SevenNet-l3i5 (machine-learned potential) run on W₂VSi₆ (Fmmm, orthorhombic) finished: energy of formation = -0.4 eV/atom
WC run on TiBi₂SrO₆ (P4/mmm, tetragonal) (remark: doubtful: it includes the strain energy of another functional's geometry) finished: energy of formation = -1.2 eV/atom
PBE+U run on Li4Cr3CoO8 (P2) finished: energy of formation = -2.2 eV/atom
PBEsol run on BiNaO₂ (R3̄m, rhombohedral) finished: energy of formation = -1.3 eV/atom
PET-OMAD-S (machine-learned potential) run on Al₂PAs (Cm, monoclinic) finished: energy of formation = -0.5 eV/atom
LDA run on AlGaSb2 (P3m1) finished: energy of formation = -0.1 eV/atom
PET-OMat-S (machine-learned potential) run on Ni₅PtCoFe (P4/mmm, tetragonal) finished: energy of formation = -0.1 eV/atom
PW91 run on Bi₂O₂Se (R3m, rhombohedral) (remark: doubtful: it includes the strain energy of another functional's geometry) finished: energy of formation = -0.7 eV/atom; vs measured: Bi2O2Se (I4/mmm): formation enthalpy = -437.7 kJ/mol, or -0.9072 eV/atom (298 K, temperature dependence of measured decomposition pressure)
r²SCAN run on ZrSi₃C₂Ge₂ (Pm, monoclinic) finished: energy of formation = 0.1 eV/atom
rev-vdW-DF2 run on Ge₂Sc₂Te₅ (P3̄m1, trigonal), P3̄m1 configuration, 0% heteroatomic pairs finished: energy of formation = -0.6 eV/atom
PBEsol run on GeBiSbS₄ (I4̄m2, tetragonal) finished: energy of formation = -0.2 eV/atom
r²SCAN run on Sn₂Mo (I4/mmm, tetragonal) finished: energy of formation = 0.2 eV/atom
optB88-vdW run on GaAgRe₂ (P4/mmm, tetragonal) (remark: doubtful: it includes the strain energy of another functional's geometry) finished: energy of formation = 0.7 eV/atom
PBE+D3(BJ) run on W₄S₃Se₅ (P3m1, trigonal), P3m1 configuration, 10% heteroatomic pairs finished: energy of formation = -0.7 eV/atom
LDA run on Ni₆CoMn (R3̄m, rhombohedral) (remark: doubtful: it includes the strain energy of another functional's geometry) finished: energy of formation = 0.1 eV/atom
PET-OMAD-S (machine-learned potential) run on In₃CuAs₂Se₂ (P4̄m2, tetragonal) finished: energy of formation = -0.3 eV/atom
PET-OMat-S (machine-learned potential) run on PbZnAc₂ (Fm3̄m, cubic) finished: energy of formation = -0.4 eV/atom
PBE run on PtOsMn₆N₂ (P4/mmm, tetragonal) (remark: doubtful) finished: energy of formation = -0.3 eV/atom
PET-MAD-S 1.6 (machine-learned potential) run on Tl3ClBr2 (P-6m2) finished: energy of formation = -1.1 eV/atom
PBEsol run on Zn₇S₆Se (Imm2, orthorhombic) finished: energy of formation = -0.8 eV/atom
PBE run on MnHfSr₂O₆ (P4/mmm, tetragonal) (remark: not the ground state) finished: energy of formation = -2.8 eV/atom
PBEsol run on Pb₃GeSe₄ (P4/mmm, tetragonal) finished: energy of formation = -0.4 eV/atom
rSCAN run on IrPtSi (F4̄3m, cubic) (remark: doubtful: it includes the strain energy of another functional's geometry) finished: energy of formation = -0.7 eV/atom
r²SCAN+D3(BJ) run on PbCd2I6 (R3m) (remark: doubtful: it includes the strain energy of another functional's geometry) finished: energy of formation = -1.0 eV/atom
SevenNet-0 (machine-learned potential) run on Al₄ScBN₆ (P3m1, trigonal) finished: energy of formation = -1.2 eV/atom
PBEsol run on FeBiO₃ (R3c, rhombohedral), moments aligned ferromagnetically finished: energy of formation = -1.2 eV/atom
PBEsol run on Li₅NaSb₂ (P3m1, trigonal) finished: energy of formation = -0.6 eV/atom
PBEsol run on CuAuLi (Imma, orthorhombic) finished: energy of formation = -0.2 eV/atom
PBE run on Rb₂Ge₂Cl₃I₃ (Pmmm, orthorhombic) finished: energy of formation = -1.1 eV/atom
PET-MAD-S 1.6 (machine-learned potential) run on MgBaF₄ (R3̄m, rhombohedral) finished: energy of formation = -3.8 eV/atom
PBE+U run on Eu₃Ba₂Si₇ (P6̄2m, hexagonal) finished: energy of formation = -0.5 eV/atom
PET-OMat-S (machine-learned potential) run on Ga₂InNAs₂ (P3m1, trigonal) finished: energy of formation = 0.0 eV/atom